tetragonal Zr3B2 (P4/mbm) by AM05 => computed energy band gap 0.0 eV
trigonal Cu2Au3 (P-3m1), +1.2% uniaxial strain along [11-20] by DFT (PBEsol) => DOS near EF (about ±0.2 eV) 0.323 states/eV per atom, applied uniaxial stress (σ > 0 for tension) -0.678 GPa
tetragonal Ni2CoRu5 (I4/mmm) by DFT (PBEsol) (remark: doubtful) => DOS near EF (about ±0.2 eV) 1.166 states/eV per atom
rhombohedral GaAgSTe (R3m) by HSE12 => computed direct gap Eg,dir 1.244 eV
orthorhombic MoSrO3 (Imma) by DFT (r2SCAN) => d_max from O to its first coordination shell 1.986 Å
tetragonal Mo5Ta2 (I4/mmm) by EAM (force field) => incompressibility 242 GPa
monoclinic As2S3O2 (C2/c) by r2SCAN+D3(BJ) => average distance from the As site to its 2 nearest neighbors 2.264 Å
monoclinic C2H10BN (P2_1/c) by HSE06+D3 => computed direct gap Eg,dir 7.755 eV
MgBi4O8 (P-1) by DFT (PBEsol) => volume per atom 15 A^3/atom
MgZn6Se5Te2 (R3m), -1.6% biaxial strain in the (0001) plane by PET-OMAD-S (machine-learned potential) => total energy per atom referenced to zero strain 4.226 meV/atom, average in-plane stress (tensile positive) -1.771 GPa
cubic AlPt7 (Fm-3m), +3% uniaxial strain along [111], other dimensions held by hybrid DFT (HSE06) (remark: doubtful: the average over energy may be far from the value at the Fermi level itself, and can even change the other way) => DOS near EF (about ±0.2 eV) 0.838 states/eV per atom
monoclinic Sr3TeS6 (C2/m) by SevenNet-0 (machine-learned potential) => min. optical phonon freq. at Γ (imag. as negative) -42.23 cm-1
TiCo2NiSi5 (P3m1) by DFT (r2SCAN) => cell parameter a 3.816 Å, lattice parameter c 9.405 Å, ρ 5.109 g/cm3, mean NN distance 2.310 Å
monoclinic C6H6IP (P2_1/m) by HSE06+D3 => volume per atom 14 A^3/atom
rhombohedral BiCaSbB2O7 (R3) by MACE-MPA-0 (machine-learned potential) => Hill-averaged shear modulus GH 17.61 GPa, Hill Young's modulus EH 49.64 GPa, c11 120.9 GPa, c12 105.7 GPa, c13 58.64 GPa, c33 136.8 GPa
Mg4SSe2Te (Aem2) by evGW@r2SCAN => median optical transition energy 7.786 eV
SiGe5N8 (Pm) by hybrid DFT (HSE06) => computed direct gap Eg,dir 4.230 eV
Hf2FeCu (P4/mmm) by DFT (PBEsol) => c13 125.5 GPa, c33 221.8 GPa, c44 49.61 GPa, ν_VRH 0.350, longitudinal wave velocity of the polycrystalline aggregate 4.280 km s⁻¹, polycrystalline shear wave velocity 2.056 km s⁻¹
trigonal SrBaTe2O8 (P-3m1) by SevenNet-0 (machine-learned potential) => c44 11.83 GPa, ν_VRH 0.377, longitudinal wave velocity of the polycrystalline aggregate 3.682 km s⁻¹, polycrystalline shear wave velocity 1.639 km s⁻¹, ΘD (elastic) 198.3 K
trigonal CoAs2O6 (P-31m) by r2SCAN+SOC => largest single-site spin moment (m_max) 2.735 μ_B, largest orbital moment magnitude on any atom 0.087 μ_B; vs experiment: ordered moment 2.66 μB (for Co, low-temperature neutron powder diffraction)
tetragonal AlPtFe2C (P4/mmm) by DFT (PBEsol) => E_f -0.1 eV/atom
triclinic C8H14O4 (P1), at 1 GPa by SOGGA11 => computed energy band gap 5.1 eV
Ca2NiPdO6 (R3) by PET-MAD-S 1.6 (machine-learned potential) => volume per atom 12 A^3/atom
Y2Se3 (P-3m1), +2.25% shear strain between [1-100] and [0001] by HISS => E_onset (α = 10 μm⁻¹) 3.050 eV, R at 589 nm 25.59 %, real refractive index (589 nm) 3.047, extinction coefficient κ (λ = 589 nm) 0.000, real refractive index (193 nm) 2.232, extinction coefficient κ (λ = 193 nm) 2.133